Simulation summary

[hybrid DFT (HSE06)] TaNb6Pd in Pm-3: lowest optical phonon at the zone centre (negative if imaginary) = 104.4 cm⁻¹
[DFT-PBEsol] VPd2Ag in P4/mmm: energy of formation = -0.19 eV/atom
[DFT-PBEsol] CuHg2BS4 in I-4 (remark: without LO-TO splitting): top optical phonon = 615 cm-1
[ωB97X] rutile SnO2 in P42/mnm: computed band gap = 7.82 eV; vs measured: band gap = 3.6 eV (tetragonal)
[r²SCAN+rVV10] KrCl2 in P42/mnm (remark: without LO-TO splitting): top optical phonon = 532 cm-1
[DFT-PBEsol] Y3Rh2Ag in P4/mmm, (001) in-plane biaxial strain of +1.5% (remark: without LO-TO splitting): top optical phonon = 198 cm-1
[hybrid DFT (HSE06)] ordered Ge0.7Sn0.3 in Imm2: volume = 26.4 Å³/atom
[SevenNet-l3i5+D3(BJ) (machine-learned potential)] ordered BiSBr0.5I0.5 in Pmm2: volume = 32.9 Å³/atom
[DFT-PBEsol] Co2N in Pnnm, shear strain of +1.8% between the [001] and [100] directions (remark: without LO-TO splitting): top optical phonon = 633 cm-1
[HSE12] InNbO3 in R3m: lowest optical phonon at the zone centre (negative if imaginary) = 90.39 cm⁻¹
[hybrid DFT (HSE06)] TaNb2Si2 in P4/mbm: elastic constant C33 = 331.1 GPa, elastic constant C44 = 147.2 GPa, highest zone-centre vibration of the computed cell = 484.0 cm⁻¹, Poisson's ratio (Hill average) = 0.252, longitudinal speed of sound in a polycrystal = 6.584 km/s, transverse speed of sound in a polycrystal = 3.791 km/s
[r²SCAN+D4] MgGa2Se2Te2 in P1: volume = 28.6 Å³/atom
[WC] Sc3RuAg2 in P4/mmm: density of states within about 0.2 eV of the Fermi level = 0.694 states/eV per atom
[BEEF-vdW] B2 PdLi: volume = 13.7 Å³/atom; vs measured: volume = 13.19 Å³/atom (diffraction)
[DFT-PBEsol] ordered Hf0.5Ti1.5TaN3 in P-6m2: volume = 10.0 Å³/atom
[rigid-ion Morse (force field)] ZrGeO4 in Cmmm, ε_[100] = -2.25%, uniaxial: energy relative to the unstrained cell = 6.524 meV/atom, uniaxial stress, positive in tension = -8.460 GPa